Computed values

monoclinic barium tin sulfide (BaSn2S3) in P21/m
functional: derived from AMSET without the carriers' screening of phonons (r²SCAN's bands fitted to HSE06's, with spin-orbit coupling), and from the phonons' Boltzmann equation (r²SCAN+rVV10)
peak figure of merit with holes at 900 K for the lattice scaled from 300 K: 0.377

orthorhombic scandium selenide (Sc11Se12) in Cmmm
functional: r²SCAN, from the optical spectrum
plasma energy of the free electrons: 4.01 eV

tetragonal TaNi5Zn2 intermetallic in P4/mmm, spin-orbit: if heavy
functional: Ziman's formula (on r²SCAN's electron-phonon coupling, with PBEsol's spin-orbit correction)
rise of the phonon-limited resistivity with temperature at 300 K in r2SCAN, with any correction for spin-orbit coupling: 0.370 % per K

cubic LiPd2Sn intermetallic in Fm-3m
functional: DFT (r2SCAN)
shear modulus: 29 GPa
Young's modulus: 80 GPa

orthorhombic BaZn3Al2 intermetallic in Cmcm
functional: DFT (r2SCAN)
phonon-limited resistivity at 300 K along the best direction in r2SCAN, with any correction for spin-orbit coupling: 27.18 μΩ cm

hexagonal iron gallium boride (Fe6Ga2B) in P-62m
functional: DFT (r2SCAN)
largest atomic moment: 2.70 μB
magnetisation: 1.68 T
size of the spin polarisation at Fermi level: 71 %
lead of parallel spins over the best other order: 42 meV per magnetic atom

orthorhombic magnesium zinc oxide (MgZnO2) in Pmc21
functional: hybrid DFT (HSE06)
net magnetic moment: 0.00 μB/atom

tetragonal HfMn3 intermetallic in I4mm
functional: DFT (r2SCAN)
largest atomic moment: 3.73 μB
magnetisation: 0.00 T
size of the spin polarisation at Fermi level: 0.00 %
lead of parallel spins over the best other order: -48 meV per magnetic atom

rhombohedral SnTe
functional: r²SCAN+rVV10
Debye mean of the sound speeds: 2.04 km/s
highest sound speed in any direction: 4.13 km/s
lowest sound speed in any direction: 1.40 km/s
acoustic impedance of a polycrystal: 21.1 MRayl
least lattice thermal conductivity at 300 K by Cahill's model: 0.39 W/(m K)
observed: SnTe (Fm-3m): mean speed of sound 2.066 km/s (polycrystal, 295 K, ultrasonic pulse-echo)

triclinic Sr2Co(SO3)3 in P-1
functional: r²SCAN+U
net magnetic moment: 0.00 μB/atom

monoclinic CaLaFeSnO6 in Pc
functional: r²SCAN+U
remark: without LO-TO splitting
highest zone-center phonon frequency: 693 cm-1

Sn2TeS in Pm, (001) surface
functional: r²SCAN+rVV10
surface energy: 0.25 J/m2

HfTaAs in Pnma
functional: DFT (r2SCAN)
root-mean-square Fermi velocity: 3.92 10⁵ m/s
plasma frequency along a: 3.51 eV
plasma frequency along b: 2.94 eV
plasma frequency along c: 3.42 eV

monoclinic NiAlTeO6 in Pc
functional: r²SCAN+U, for one domain at 0 K
size of the longitudinal piezoelectric coefficient d along c: 2.4 pC/N

tetragonal cerium tantalum nitride (Ce3Ta2N6) in I4/mmm, (103) face
functional: DFT (r2SCAN)
surface energy: 1.38 J/m2

Hf2Ga3 in I4/mmm
functional: DFT (r2SCAN)
net magnetic moment: 0.00 μB/atom